Simulation summary

1. Heusler Ru2TaGa: r2SCAN meta-GGA volume 15 Å³/atom
2. U2Ru12Si7 (space group P-6): r2SCAN meta-GGA volume 15 Å³/atom
3. Sr3Cu8Sn4 (space group No. 186): DFT (PBEsol) volume 19 Å³/atom
4. SbTeI (space group P3m1): r2SCAN+D4 volume 37 Å³/atom; vs measured: SbTeI (C2/m): volume 34.63 Å³/atom (diffraction)
5. CoCd12As23 (space group P1): r2SCAN+rVV10 volume 25 Å³/atom
6. LaIn7Al24P32 (space group No. 215): r2SCANh volume 22 Å³/atom
7. La2SnO5 (space group No. 62): HSE06 hybrid DFT volume 16 Å³/atom
8. Y2Cu7 (space group No. 166): r2SCAN meta-GGA volume 15 Å³/atom
9. Mg8Cu16H (space group No. 8), non-spin-polarized: r2SCAN meta-GGA volume 14 Å³/atom
10. Na5GaGe2 (space group No. 11): r2SCAN meta-GGA volume 26 Å³/atom
11. InSbSe3 (space group No. 36): r2SCAN+rVV10 volume 27 Å³/atom
12. barite-type barium tetrafluoroberyllate: r2SCAN meta-GGA volume 14 Å³/atom; vs measured: volume 13.86 Å³/atom (diffraction)